Calculated properties

DFT-PBEsol predicts that C3Ta2W in #63 has a volume of 11 Å³/atom.
DFT (LDA) gives Ge15Pb in #156 a volume of 23 Å³/atom.
DFT-PBE gives MgO3Sn2 in #156 a volume of 18 Å³/atom.
DFT-r2SCAN gives anti-CdCl2-type dicesium oxide (biaxially strained by +1.2% in the (0001) plane) a volume of 35 Å³/atom. Experiment gives unstrained Cs2O (R-3m) a volume of 33.10 Å³/atom (diffraction).
DFT-PBEsol predicts that HgPb2SnTe4 in #123 has a volume of 31 Å³/atom.
DFT-PBEsol gives ordered Sc0.5In0.5N in #166 a volume of 12 Å³/atom.
DFT (LDA) gives GeSi11 in Pmm2 (+1% uniaxial strain along [010]) a volume of 20 Å³/atom.
DFT-PBEsol predicts that platinum digermanide (PtGe2) in #58 (biaxially strained by +2% in the (001) plane) has a volume of 18 Å³/atom. Experimentally, unstrained PtGe2 (Pnnm) has a volume of 17.39 Å³/atom (diffraction).